| formula | space group | system | experiment | theory | result |
|---|---|---|---|---|---|
| calcium magnesium fluoride (CaMg$_{2}$F$_{6}$) | C2/m, monoclinic | - | - | r²SCAN | elongation of the Wulff shape 1.282; flatness of the minimum-surface-energy crystal shape 1.02; percentage of total facet area from the dominant form in the equilibrium morphology 41 %; Wulff-shape surface energy Σγ_hkl A$_{hkl}$/ΣA_hkl 0.64 J m⁻²; E$_{form}$ (5 nm NP) -3.862 eV per atom; equilibrium morphology sphericity 0.90 |
| thallium silver selenide (TlAgSe) | Pnma, orthorhombic | neutral V$_{Ag}$ | - | r2SCAN+rVV10 | total magnetic moment change ΔM upon vacancy formation 0.00 Bohr magnetons |
| Nb$_{10}$Ge$_{6}$B | P$\bar{3}$1m, trigonal | - | - | r²SCAN | net spin moment 0.00 Bohr magnetons per atom |
| LiInS$_{2}$ (lithium indium sulfide) | R$\bar{3}$m, rhombohedral | - | LiInS2 (Pna21): volume = 22.43 Å³/atom (diffraction) | r2SCAN+rVV10 | atomic volume 18.5 Å^3/atom |
| magnesium vanadium oxide (Mg$_{2}$VO$_{3}$) | Immm, orthorhombic | - | - | r2SCAN+U | density ρ 4.27 g/cm³; energy relative to competing phases 5 meV atom⁻¹ |
| calcium iron oxide (Ca$_{4}$Fe$_{9}$O$_{17}$) | C2, monoclinic | - | - | r²SCAN | calculated bandgap 0.00 eV |
| Sr$_{2}$SiS$_{4}$ | P2$_{1}$/m, monoclinic | - | optical gap = 4.35 eV (roughly, the onset of absorption, at an unstated temperature, by diffuse reflectance, on a powder) | HSE | calculated minimum direct band gap 4.11 eV |
| yttrium indium telluride (Y$_{4}$InTe$_{3}$) | Pm$\bar{3}$m, cubic | (100) slab | - | r²SCAN | r2SCAN-calculated energy of nondissociative adsorption of H$_{2}$ -0.24 eV |
| HfAu intermetallic | P4/nmm, tetragonal | - | - | GGA-PBEsol | formation energy -0.57 eV per atom |
| ZrRh$_{2}$Au intermetallic | P4/mmm, tetragonal | - | - | r²SCAN | formation energy -0.72 eV per atom |
| MgPdF6 | R-3 | (01-15) surface | - | r2SCAN+rVV10 | E$_{surf}$ 0.80 J m⁻² |
| Sr$_{2}$SnO$_{4}$ (strontium orthostannate) | Cmce, orthorhombic | Mn$_{i}$ | - | the study of a defect (r2SCAN, against HSE06's band edges) | defect formation energy at mid-gap under the most favorable growth conditions 1.41 eV; interstitial E$_{f}$ at E$_{F}$ = E$_{g}$/2 (elemental chemical potential) 0.34 eV |